Computed values

At the GGA-PBEsol level, SrCr2As2 (I4/mmm) (remark: not the ground state) shows a lattice constant a of 3.967 Å and a lattice constant c of 12.13 Å. Experiment gives it a = 3.918, c = 13.05 Å.
At the r²SCAN level, Cu substituting for Cd (site 1 of 3) in Cd5S3Se2 (C2) (1 in 15) shows a lattice constant a of 13.10 Å, a lattice constant b of 5.981 Å, a lattice constant c of 9.275 Å, a mean distance from the doped site to its 4 nearest neighbours of 2.367 Å and a change in volume per atom of -2.211 %.
According to r²SCAN, Pt6Cu5Sb (Immm) has a lattice constant a of 3.992 Å, a lattice constant b of 7.125 Å, a lattice constant c of 11.94 Å, a density of 15.74 g/cm³, a mean distance to the nearest neighbour of 2.610 Å and a shortest distance between two atoms of 2.572 Å.
At the r²SCAN level, a Mg dopant on a Cu site in auricupride (AuCu3) (8.33% Mg doping) shows a lattice constant a of 3.765 Å, a mean distance from the doped site to its 12 nearest neighbours of 2.695 Å and a change in volume per atom of 2.566 %.